Calculated properties

crystal  space group  system  measured  method  calculated bandgap [eV]
Rh  Fm-3m, cubic  biaxially strained by +2% in the (110) plane  unstrained Rh (Fm-3m): band gap 0 eV (a metal, no gap)  AM05  0.0